crystal & space group & case & observed & theory & remark & result \\
\hline
Th$_2$S$_3$ (thorium sesquisulfide) & Pnma & - & - & r2SCAN+D4 & - & total magnetic moment per atom 0.06 μ_B/atom \\
BiBa$_6$B$_3$S$_{12}$ & P2$_1$/c & - & volume 25.68 Å³/atom (293 K, diffraction) & r2SCAN+D4 & - & volume per atom 25.6 Å³ per atom \\
Sn$_2$Ga$_2$S$_5$ & Pna2$_1$ & - & volume 23.33 Å³/atom (diffraction) & optB86b-vdW & - & volume per atom 23.5 Å³ per atom \\
α-germanium monosulfide & - & r2SCAN+rVV10 optimized structure & refractive index 3.5 (single crystal, 298 K, zero-frequency limit, electronic part only) & DFT-r2SCAN & of the electrons alone, at long wavelengths & refractive index 3.26; birefringence 0.127 \\
Cu$_2$La & P6/mmm & - & volume 20.76 Å³/atom (diffraction) & DFT-HSE06 & - & volume per atom 21.2 Å³ per atom \\
Rb3Ta2AsS11 & Cc & - & - & DFT-HSE06 & - & enthalpy of formation -0.94 eV/atom \\
Na$_2$W$_2$O$_7$ (sodium ditungstate) & Cmce & - & static permittivity 8.1 (ceramic, microwave frequency) & BLYP & - & static dielectric constant 9.7 \\
AlAs (aluminum arsenide) & - & - & zone-centre TO phonon 361 cm⁻¹ & r2SCAN+D4 & - & long-wavelength transverse optical (TO) phonon frequency 362 cm-1 \\
B1 sodium bromide & - & - & zone-centre TO phonon 134 cm⁻¹ (infrared reflectivity oscillator fit) & vdW-DF2 & - & long-wavelength transverse optical (TO) phonon frequency 127 cm-1 \\
Os (osmium) & P6$_3$/mmc & - & C33 819.9 GPa (single crystal, 300 K), C44 259.2 GPa (single crystal, 300 K), C66 268 GPa (single crystal) & BLYP & - & elastic modulus C$_{33}$ 703 GPa; elastic modulus C$_{44}$ 215 GPa; elastic modulus C$_{66}$ 215 GPa \\
thiospinel V$_2$CuS$_4$ & - & - & - & HSEsol & - & enthalpy of formation -1.05 eV/atom \\
rutile-type osmium dioxide & - & - & volume 10.75 Å³/atom (diffraction) & revTPSS & - & volume per atom 10.7 Å³ per atom \\
In$_3$Ru & P4$_2$/mnm & - & a = 6.995, c = 7.236 Å (powder X-ray diffraction) & HSEsol & - & a 6.943 Å; length of lattice vector c 7.191 Å \\
C15 Fe$_2$Lu & Fd$\bar{3}$m & - & saturation moment per atom 0.99 μB (C15) & DFT-r2SCAN & - & total magnetic moment per atom 1.23 μ_B/atom \\
rock salt barium telluride & Fm$\bar{3}$m & - & a = 7 Å (cF8) & DFT-HSE06 & - & a 7.047 Å \\
full-Heusler TiRu$_2$Si & - & - & - & MACE-MPA-0 (a learned potential that was trained on PBE), at its own relaxed structure and not DFT's & - & volume per atom 13.5 Å³ per atom \\
filled skutterudite Os$_4$CeP$_{12}$ & - & - & - & AM05 & - & volume per atom 15.2 Å³ per atom \\
hcp dysprosium & - & - & saturation moment per atom 10.2 μB (0 K) & revTPSS & 4f moments left out & total magnetic moment per atom 0.00 μ_B/atom \\
NbCuCs$_2$Se$_4$ & Fddd & - & a = 5.804, b = 14.486, c = 25.418 Å (293 K, X-ray diffraction, on the paper's own axes) & RPBE & - & a 5.908 Å; unit cell dimension b 15.569 Å; length of lattice vector c 27.375 Å \\
cubic sodium sulfide & - & - & volume 23.39 Å³/atom (diffraction) & r2SCAN-L & - & volume per atom 22.5 Å³ per atom \\
Rb2CuCl4 & Cmce & - & a = 15.54 Å (295 K, neutron powder diffraction, on the paper's own axes) & B3LYP & - & a 15.758 Å; unit cell dimension b 7.495 Å; length of lattice vector c 7.495 Å \\
SnZrS$_3$ & Pnma & - & volume 23.63 Å³/atom (295 K, diffraction) & revPBE & it relaxed far from the starting structure & volume per atom 36.7 Å³ per atom \\
chalcopyrite AgFeSe2 & I-42d & - & - & LAK & in its own antiferromagnetic order & total magnetic moment per atom 0.00 μ_B/atom \\
2H-molybdenum diselenide & - & - & bulk modulus 45.7 GPa & optB88-vdW & - & bulk elastic modulus 47 GPa \\
BiPdLa & F$\bar{4}$3m & - & - & revPBE+D3 & - & calculated smallest direct gap 0.60 eV \\
ZnSeO3 & Pbca & - & ZnSeO3 (β): formation enthalpy -652.7 kJ/mol (single crystal, 298.15 K, solution calorimetry) & HSE06+D3 & - & enthalpy of formation -1.14 eV/atom \\
chalcopyrite copper indium telluride & - & - & Young's modulus 64 GPa (chalcopyrite, ultrasound), Poisson's ratio 0.313 & BEEF-vdW & - & shear modulus of a randomly oriented polycrystal 17.7 GPa; E (polycrystalline average) 46.0 GPa; isotropic Poisson's ratio 0.301; elastic modulus C$_{11}$ 53.2 GPa; elastic modulus C$_{12}$ 31.6 GPa; elastic modulus C$_{13}$ 30.9 GPa \\
A15 trimolybdenum silicide & - & - & a = 4.89 Å & r2SCAN+rVV10 & - & a 4.875 Å \\
YCsTe$_3$O$_8$ & R$\bar{3}$ & - & - & vdW-DF3-opt2 & - & enthalpy of formation -1.85 eV/atom \\
Tl$_2$TeBr$_6$ & P4/mnc & - & optical gap 2.06 eV (optical) & B3LYP & - & calculated bandgap 3.29 eV \\
eta-TiNi3 & P63/mmc & - & formation enthalpy -140.3 kJ/mol & vdW-DF2 & - & enthalpy of formation -0.48 eV/atom \\
gamma'-molybdenum monocarbide & - & - & - & r2SCAN+D3 & - & bulk elastic modulus 356 GPa \\